Calculated properties

Within MACE-MPA-0+D3(BJ) (machine-learned potential), trigonal ordered In<sub>0.5</sub>Ga<sub>0.5</sub>Se<sub>0.5</sub>Te<sub>0.5</sub> (P3m1, no. 156) is found to have a volume of 29.8 Å³ per atom. Within PET-OMat-S+D3(BJ) (machine-learned potential), GeS2 (P42/nmc) is found to have a volume of 21.6 Å³ per atom. As measured, GeS2 (I-42d) has a volume of 22.88 Å³/atom (diffraction). Within PET-OMAD-S+D3(BJ) (machine-learned potential), BiSb3STe5 (Cm) is found to have a volume of 28.7 Å³ per atom. Within SevenNet-0+D3(BJ) (machine-learned potential), hexagonal GaBNP (P-6m2, no. 187) (remark: doubtful: it relaxed to a cell whose proportions differ from the given one's by over 8%) is found to have a volume of 14.0 Å³ per atom. Sb2SeTe2 (R3m) was studied in r²SCAN+D3(BJ), where its volume equals 30.6 Å³ per atom. When Sb2SeTe2 (R-3m) is measured, the volume is 30.32 Å³/atom (302 K, diffraction). Within MACE-MPA-0+D3(BJ) (machine-learned potential), rhombohedral ordered LiTa<sub>0.5</sub>Nb<sub>0.5</sub>O<sub>3</sub> (R3, no. 146) is found to have a volume of 10.7 Å³ per atom. In2Al3As4Sb (R3m) was studied in DFT-PBE, where its volume equals 27.2 Å³ per atom. hexagonal MgFeB<sub>4</sub> (P6/mmm, no. 191) was studied in SevenNet-l3i5 (machine-learned potential), where its volume equals 8.1 Å³ per atom. YGaO3 (R-3c) was studied in DFT-PBEsol, where its volume equals 10.9 Å³ per atom. rhombohedral ordered InAl<sub>0.5</sub>Ga<sub>0.5</sub>O<sub>3</sub> (R3, no. 146) was studied in RPBE, where its volume equals 11.7 Å³ per atom. Within PET-MAD-S 1.6 (machine-learned potential), α-gallium trifluoride is found to have a volume of 11.4 Å³ per atom. Experiment gives it a volume of 11.77 Å³/atom (293 K, diffraction). Within DFT-PBE, tetragonal ordered KCl<sub>0.5</sub>Br<sub>0.5</sub> (P4/mmm, no. 123) is found to have a volume of 35.2 Å³ per atom. orthorhombic ordered BeZnSe<sub>1.5</sub>Te<sub>0.5</sub> (Pmm2, no. 25) was studied in SevenNet-l3i5 (machine-learned potential), where its volume equals 21.9 Å³ per atom. PrAlO3 (R-3c) was studied in DFT-PBE, where its volume equals 10.8 Å³ per atom. In the lab, it shows a volume of 10.78 Å³/atom (diffraction). trigonal HfZrCN (P3m1, no. 156) was studied in PET-OMAD-S (machine-learned potential), where its volume equals 12.0 Å³ per atom. trigonal Ga<sub>2</sub>AlP<sub>3</sub> (P3m1, no. 156) was studied in PET-MAD-S 1.6 (machine-learned potential), where its volume equals 20.3 Å³ per atom. Within DFT-PBEsol, WMo (Cmmm) is found to have a volume of 15.5 Å³ per atom. In3Al2As4Sb (Cm) was studied in PET-OMat-S (machine-learned potential), where its volume equals 28.3 Å³ per atom. Within DFT-PBEsol, orthorhombic CsNC (Amm2, no. 38) is found to have a volume of 24.5 Å³ per atom. Within SevenNet-l3i5 (machine-learned potential), trigonal PtNi<sub>2</sub>Cu<sub>2</sub>Al<sub>5</sub> (P3m1, no. 156) is found to have a volume of 14.4 Å³ per atom. Within MACE-MPA-0 (machine-learned potential), CrB-type niobium monoboride (Cmcm, no. 63) is found to have a volume of 11.5 Å³ per atom. Experiment gives it a volume of 11.39 Å³/atom (diffraction). YVO4 (I41/amd) was studied in DFT-PBEsol, where its volume equals 13.1 Å³ per atom. Experimentally, it has a volume of 13.28 Å³/atom (diffraction). HfSiO4 (I41md) was studied in DFT-r2SCAN, where its volume equals 10.2 Å³ per atom. When HfSiO4 (I41/amd) is measured, the volume is 10.73 Å³/atom (diffraction). CdMg4ZnO6 (P1) was studied in DFT-PBEsol, where its volume equals 12.5 Å³ per atom.